[LDA (VWN)] tetragonal Be12V (I4/mmm), +1% biaxial strain in the (001) plane: magnetic moment = 0.02 μB/atom
[rev-vdW-DF2] hexagonal boron phosphide (BP) (P-6m2): shear modulus (Hill average) = 47.13 GPa, Young's modulus (Hill average) = 115.7 GPa, elastic constant C11 = 405.8 GPa, elastic constant C12 = 109.8 GPa, elastic constant C13 = -1.19 GPa [expt.: BP (F-43m): shear modulus 136 GPa, Young's modulus 362 GPa (polycrystal, nanoindentation)]
[GGA-PBEsol] tetragonal ordered Sc0.6In0.4N (I4/mmm), -1% biaxial strain in the (001) plane: computed smallest direct gap = 0.242 eV
[r²SCAN] monoclinic ordered Ge1.5Si1.5N4 (Cc), -0.75% biaxial strain in the (001) plane: electron effective mass = 0.37 m_e
[LDA] monoclinic PtBrCl (Cc), +1.5% biaxial strain in the (010) plane, other dimensions held: hole mass (harmonic mean over directions) = 1.282 m_e
[PET-MAD-S 1.6 (machine-learned potential)] AuGaGeTe4 (Aem2): formation energy = -0.13 eV/atom
[GGA-PBEsol] tetragonal S2MoO9 (P4/mmm): density of states within about 0.4 eV of the Fermi level = 0.330 states/eV per atom
[GGA-PBE] orthorhombic Mg2Zn2SeTe3 (Fmm2), -1.5% uniaxial strain along [100]: computed band gap = 1.48 eV
[GFN1-xTB (tight binding)] hexagonal boron nitride (BN) (P-6m2), -0.5% uniaxial strain along [11-20]: energy relative to the unstrained cell = 0.560 meV/atom, uniaxial stress, positive in tension = -3.885 GPa
[RPBE] orthorhombic V2WGe6 (C222): volume = 15.6 Å³/atom
[GGA-PBE] cubic Pb2ZrSnO6 (Fm-3m) (remark: doubtful: it includes the strain energy of another functional's geometry): formation energy = -1.91 eV/atom
[GGA-PBEsol] tetragonal Ba2CeCrS6 (P4/mmm): volume = 24.9 Å³/atom
[GGA-PBEsol] rhombohedral silver cobalt oxide (AgCoO2) (R-3m), on the lattice of NaCoO2: shear modulus (Hill average) = 28.27 GPa, Young's modulus (Hill average) = 82.12 GPa, elastic constant C11 = 385.1 GPa, elastic constant C12 = 208.8 GPa, elastic constant C13 = 269.1 GPa
[GGA-PBE] monoclinic GeSi2O6 (C2), -2.4% uniaxial strain along [100]: electron effective mass = 0.54 m_e
[GGA-PBE] orthorhombic strontium carbonate (SrCO3) (Pnma): electron effective mass = 0.62 m_e
[LDA] trigonal InGaAsSb (P3m1): volume = 27.7 Å³/atom
[GGA-PBEsol] tetragonal V2Al5 (P4/mbm), -0.5% biaxial strain in the (001) plane: strain normal to the (001) plane = 0.167 %
[r²SCAN] hexagonal ZrSe (P63/mmc): density of states within about 0.2 eV of the Fermi level = 0.378 states/eV per atom
[Stillinger-Weber (force field)] CdZnSeTe (R3m), -3.6% biaxial strain in the (10-10) plane, other dimensions held (remark: without LO-TO splitting): highest zone-center phonon = 316 cm-1
[r²SCAN+D3(BJ)] hexagonal Cu3S2Se (P-6m2): density of states within about 0.4 eV of the Fermi level = 0.297 states/eV per atom
[PET-MAD-S 1.6+D3(BJ) (machine-learned potential)] trigonal InGaAlSb3 (P3m1) (remark: without LO-TO splitting): highest zone-center phonon = 319 cm-1
[GGA-PBE] tetragonal LiBeP (P4/nmm): elastic constant C33 = 114.3 GPa, elastic constant C44 = 41.81 GPa, Poisson's ratio (Hill average) = 0.222, longitudinal speed of sound in a polycrystal = 7.766 km/s, transverse speed of sound in a polycrystal = 4.645 km/s, elastic Debye temperature = 651.0 K
[GGA-PBE] SrAlGeH (P3m1): computed band gap = 0.66 eV
[GFN1-xTB (tight binding)] hexagonal ordered W0.75Mo0.25S2 (P-6m2) (remark: doubtful: it relaxed to a cell whose proportions differ from the given one's by over 8%): volume = 17.1 Å³/atom
[PBE+D3(BJ)] trigonal ordered MoSe0.5Te1.5 (P3m1), +0.75% biaxial strain in the (0001) plane: hole mass (harmonic mean over directions) = 1.366 m_e, energy relative to the unstrained cell = 1.264 meV/atom, mean in-plane stress, positive in tension = 1.255 GPa
[GGA-PBE] trigonal CdZn5S5Se (P3m1), +2% biaxial strain in the (11-20) plane: strain normal to the (11-20) plane = -1.530 %
[GGA-PBEsol] willemite-II silicon nitride: energy relative to the Fd-3m structure = 7.28 meV/atom
[GGA-PBEsol] tetragonal TiWO5 (I4mm): density = 4.252 g/cm³, mean distance to the nearest neighbour = 1.849 Å, lattice constant a = 5.134 Å, lattice constant c = 9.236 Å, mean distance from the Ti site to its 5 nearest neighbours = 1.882 Å
[GGA-PBE] HgSiCSe, nanosheet, +1.5% biaxial strain in its plane: lowest optical phonon at the zone centre (negative if imaginary) = 24.12 cm⁻¹
[GGA-PBEsol] L12 PdCu3 (Pm-3m), on the lattice of AuCu3: density of states within about 0.2 eV of the Fermi level = 0.366 states/eV per atom, shear modulus (Hill average) = 47.37 GPa, Young's modulus (Hill average) = 127.3 GPa, elastic constant C11 = 170.9 GPa, elastic constant C12 = 118.5 GPa, elastic constant C44 = 70.37 GPa
[PBEsol+U] WMoO6 (P4/mmm): volume = 13.7 Å³/atom
[GGA-PBEsol] MgCdNF (P3m1), +3% biaxial strain in the (0001) plane, other dimensions held: lowest optical phonon at the zone centre (negative if imaginary) = 68.37 cm⁻¹